crystal; space group; system; functional; remark; result; observed
Zn3Sn2S3Se2; R3m; at 2 GPa; GGA-PBEsol; -; "lattice parameter a 3.766 angstrom; unit-cell edge length c 47.08 angstrom; volumetric mass density 5.923 g/cc; mean nearest-neighbour distance 2.593 angstrom; average Zn-site bond length (6 nearest neighbors) 2.579 angstrom"; -
Cs2Cd2SSe2; C2/m; -1% biaxial strain in the (100) plane; HSE; -; "lattice parameter a 14.53 angstrom; lattice constant b 4.409 angstrom; unit-cell edge length c 8.724 angstrom; volumetric mass density 4.756 g/cc; mean nearest-neighbour distance 2.804 angstrom; minimum distance from S to its nearest neighbors 2.487 angstrom"; -
NiSe2 (nickel diselenide); No. 164; +2.4% biaxial strain in the (0001) plane; r2SCAN+D3(BJ); -; "lattice parameter a 3.626 angstrom; unit-cell edge length c 4.818 angstrom; volumetric mass density 6.557 g/cc; mean nearest-neighbour distance 2.406 angstrom; minimum distance from Ni to its nearest neighbors 2.406 angstrom; largest Ni–ligand distance in the first coordination shell 2.406 angstrom"; unstrained NiSe2 (penroseite, Pa-3): density 6.7 g/cm³ (from X-ray cell)
MgZr3; I4/mmm; -1.5% biaxial strain in the (001) plane; r²SCAN; -; "lattice parameter a 4.372 angstrom; unit-cell edge length c 9.255 angstrom; volumetric mass density 5.595 g/cc; mean nearest-neighbour distance 3.091 angstrom; minimum distance from Mg to its nearest neighbors 3.091 angstrom; largest Mg–ligand distance in the first coordination shell 3.183 angstrom"; -
V2O5 (vanadium(V) oxide); No. 2; +2% uniaxial strain along [100]; rVV10; doubtful; "lattice parameter a 4.368 angstrom; minimum distance from O to its nearest neighbors 1.599 angstrom"; -
SrLa2SnO6; No. 146; -; HSE; -; "lattice parameter a 5.985 angstrom; unit-cell edge length c 15.22 angstrom; volumetric mass density 6.123 g/cc; mean nearest-neighbour distance 2.178 angstrom"; -
In4S4TeSe; No. 44; -; r²SCAN; -; "lattice parameter a 7.429 angstrom; lattice constant b 7.600 angstrom; unit-cell edge length c 11.25 angstrom; volumetric mass density 4.153 g/cc; mean nearest-neighbour distance 2.511 angstrom"; -
Pd2AuAl; No. 123; -; r²SCAN; -; "lattice parameter a 2.925 angstrom; unit-cell edge length c 7.069 angstrom; volumetric mass density 11.99 g/cc; mean nearest-neighbour distance 2.649 angstrom"; -
Pb5ZnS5Te; No. 8; -; r²SCAN; -; "lattice parameter a 24.24 angstrom; lattice constant b 4.222 angstrom; unit-cell edge length c 6.806 angstrom; volumetric mass density 6.881 g/cc; mean nearest-neighbour distance 2.631 angstrom; β (conventional cell) 105.7 deg"; -
AlB4P3As2; No. 160; -; r²SCAN; -; "lattice parameter a 3.395 angstrom; unit-cell edge length c 42.41 angstrom; volumetric mass density 3.683 g/cc; mean nearest-neighbour distance 2.022 angstrom; minimum distance from P to its nearest neighbors 1.955 angstrom; largest P–ligand distance in the first coordination shell 2.056 angstrom"; -
AlVO4 (aluminium vanadate); No. 63; -; r²SCAN; -; "lattice parameter a 5.497 angstrom; lattice constant b 8.065 angstrom; unit-cell edge length c 5.822 angstrom; volumetric mass density 3.652 g/cc; mean nearest-neighbour distance 1.735 angstrom"; -
1T-platinum(IV) sulfide; -; -; r2SCAN+D3(BJ); -; "lattice parameter a 3.552 angstrom; unit-cell edge length c 5.089 angstrom; volumetric mass density 7.742 g/cc; mean nearest-neighbour distance 2.387 angstrom; mean interatomic distance between sulfur and its 3 nearest neighbouring atoms 2.387 angstrom"; a = 3.543, c = 5.039 Å (Cd(OH)2 type, 293 K, X-ray powder diffraction), density 7.85 g/cm³ (300 K)
hexagonal perovskite Ba5Ta4O15; -; +1.6% uniaxial strain along [1-100]; HSE; -; "lattice parameter a 5.853 angstrom; unit-cell edge length c 11.81 angstrom; volumetric mass density 7.899 g/cc; mean nearest-neighbour distance 2.090 angstrom; minimum distance from Ta to its nearest neighbors 1.846 angstrom; largest Ta–ligand distance in the first coordination shell 2.097 angstrom"; unstrained Ba5Ta4O15 (Ba5Ta4O15 type, P-3m1): a = 5.79, c = 11.75 Å
CaPtO3; No. 63; -; r²SCAN; -; "lattice parameter a 3.151 angstrom; lattice constant b 9.911 angstrom; unit-cell edge length c 7.373 angstrom; volumetric mass density 8.169 g/cc; mean nearest-neighbour distance 2.087 angstrom; mean interatomic distance between platinum and its 6 nearest neighbouring atoms 2.042 angstrom"; a = 3.126, b = 9.92, c = 7.351 Å (on the paper's own axes)
AlB2N3; No. 186; -1% biaxial strain in the (0001) plane; r²SCAN; -; "lattice parameter a 2.721 angstrom; unit-cell edge length c 13.62 angstrom; volumetric mass density 3.446 g/cc; mean nearest-neighbour distance 1.594 angstrom; minimum distance from B to its nearest neighbors 1.522 angstrom; largest B–ligand distance in the first coordination shell 1.661 angstrom"; -
MnCo2Sn3; No. 65; +2% biaxial strain in the (100) plane; r²SCAN; -; "lattice parameter a 5.455 angstrom; lattice constant b 9.025 angstrom; unit-cell edge length c 4.449 angstrom; volumetric mass density 8.019 g/cc; mean nearest-neighbour distance 2.655 angstrom; minimum distance from Sn to its nearest neighbors 2.636 angstrom"; -
orthorhombic LaScO3; Pnma; -; r²SCAN; -; "lattice parameter a 5.796 angstrom; lattice constant b 8.097 angstrom; unit-cell edge length c 5.678 angstrom; volumetric mass density 5.780 g/cc; mean nearest-neighbour distance 2.157 angstrom; minimum distance from Sc to its nearest neighbors 2.097 angstrom"; a = 5.791, b = 8.095, c = 5.68 Å (diffraction, on the paper's own axes), density 5.786 g/cm³ (perovskite, from unit-cell volume)
Mg3Sc3Rh2; No. 189; -; r²SCAN; -; "lattice parameter a 7.553 angstrom; unit-cell edge length c 3.202 angstrom; volumetric mass density 4.342 g/cc; mean nearest-neighbour distance 2.843 angstrom"; -
La6As3P; No. 8; +1% uniaxial strain along [100]; r²SCAN; -; "lattice parameter a 22.44 angstrom; lattice constant b 4.303 angstrom; unit-cell edge length c 7.445 angstrom; volumetric mass density 5.350 g/cc; mean nearest-neighbour distance 2.976 angstrom; minimum distance from P to its nearest neighbors 2.924 angstrom"; -
SrCuH3; Cmc21; at 5 GPa; r²SCAN; -; "lattice parameter a 4.837 angstrom; lattice constant b 10.50 angstrom; unit-cell edge length c 4.423 angstrom; volumetric mass density 4.559 g/cc; mean nearest-neighbour distance 1.768 angstrom; minimum distance from H to its nearest neighbors 1.597 angstrom"; -
D022 VPt3; No. 139; +0.75% uniaxial strain along [110]; r²SCAN; -; "lattice parameter a 3.875 angstrom; unit-cell edge length c 7.875 angstrom; volumetric mass density 17.87 g/cc; mean nearest-neighbour distance 2.730 angstrom; minimum distance from V to its nearest neighbors 2.730 angstrom; largest V–ligand distance in the first coordination shell 2.762 angstrom"; unstrained VPt3 (I4/mmm): a = 3.861, c = 7.824 Å (diffraction)
InGaS2; No. 31; -1.6% uniaxial strain along [010]; r²SCAN; -; "lattice parameter a 3.790 angstrom; lattice constant b 9.974 angstrom; unit-cell edge length c 4.895 angstrom; volumetric mass density 4.463 g/cc; mean nearest-neighbour distance 2.415 angstrom; minimum distance from S to its nearest neighbors 2.317 angstrom"; -
β-boron trioxide; -; -; r²SCAN; -; "lattice parameter a 7.809 angstrom; lattice constant b 4.618 angstrom; unit-cell edge length c 4.132 angstrom; volumetric mass density 3.103 g/cc; mean nearest-neighbour distance 1.424 angstrom"; a = 7.803 Å (XRD, on the paper's own axes), density 3.11 g/cm³ (B2O3-II)
Sn2PtS6; No. 12; -; rVV10; -; "lattice parameter a 12.95 angstrom; lattice constant b 3.707 angstrom; unit-cell edge length c 8.446 angstrom; volumetric mass density 5.218 g/cc; mean nearest-neighbour distance 2.512 angstrom; β (conventional cell) 101.2 deg"; -
GaAsS4; No. 82; at 4.5 GPa; r²SCAN; -; "lattice parameter a 5.177 angstrom; unit-cell edge length c 9.350 angstrom; volumetric mass density 3.617 g/cc; mean nearest-neighbour distance 2.183 angstrom; minimum distance from As to its nearest neighbors 2.168 angstrom; largest As–ligand distance in the first coordination shell 2.168 angstrom"; -
InGa6As4Sb3; No. 8; -; r²SCAN; -; "lattice parameter a 13.93 angstrom; lattice constant b 4.190 angstrom; unit-cell edge length c 12.55 angstrom; volumetric mass density 5.458 g/cc; mean nearest-neighbour distance 2.512 angstrom; β (conventional cell) 95.56 deg"; -
WNbS2Se2; No. 187; -; r2SCAN+D3(BJ); -; "lattice parameter a 3.301 angstrom; unit-cell edge length c 12.66 angstrom; volumetric mass density 6.932 g/cc; mean nearest-neighbour distance 2.501 angstrom"; -
lithium niobate-type magnesium metatitanate; -; -1.5% uniaxial strain along [0001]; r²SCAN; -; "lattice parameter a 5.084 angstrom; unit-cell edge length c 13.53 angstrom; volumetric mass density 3.954 g/cc; mean nearest-neighbour distance 1.895 angstrom; minimum distance from Ti to its nearest neighbors 1.860 angstrom; largest Ti–ligand distance in the first coordination shell 1.860 angstrom"; "MgTiO3 (LiNbO3-type, R3c): a = 5.077, c = 13.716 Å (quenched from 21 GPa and 1600 °C, measured at ambient pressure, powder X-ray diffraction); unstrained MgTiO3 (rhombohedral, R-3): density 3.84 g/cm³"
Ag2HgSnS3Te; No. 8; -; r²SCAN; -; "lattice parameter a 8.496 angstrom; lattice constant b 8.221 angstrom; unit-cell edge length c 7.389 angstrom; volumetric mass density 5.910 g/cc; mean nearest-neighbour distance 2.522 angstrom; β (conventional cell) 124.3 deg"; -
In5GaAs3PSb2; No. 1; +1.2% biaxial strain in the (010) plane; r²SCAN; -; "lattice parameter a 6.224 angstrom; lattice constant b 6.077 angstrom; unit-cell edge length c 9.826 angstrom; volumetric mass density 5.382 g/cc; mean nearest-neighbour distance 2.596 angstrom; minimum distance from Ga to its nearest neighbors 2.436 angstrom"; -
Sn2PbSi; No. 187; -; r²SCAN; -; "lattice parameter a 4.481 angstrom; unit-cell edge length c 14.94 angstrom; volumetric mass density 6.044 g/cc; mean nearest-neighbour distance 2.690 angstrom; minimum distance from Si to its nearest neighbors 2.392 angstrom; largest Si–ligand distance in the first coordination shell 2.702 angstrom"; -
SrCu; No. 166; -; r²SCAN; -; "lattice parameter a 4.288 angstrom; unit-cell edge length c 23.47 angstrom; volumetric mass density 4.030 g/cc; mean nearest-neighbour distance 2.830 angstrom"; -